DFT results

BaSi2 (P6/mmm), -1% strain applied along the [1-100] axis; PBEsol; lattice constant a: 4.081 Å; lattice constant c: 5.016 Å; density: 4.399 g/cm³; mean distance to the nearest neighbour: 2.719 Å; shortest distance from Ba to its first shell of neighbours: 3.426 Å; longest distance from Ba to its first shell of neighbours: 3.460 Å [measured: unstrained BaSi2 (P6/mmm): a = 4.39, c = 4.83 Å (diffraction); unstrained BaSi2 (orthorhombic BaSi2 type, Pnma): density 3.54 g/cm³]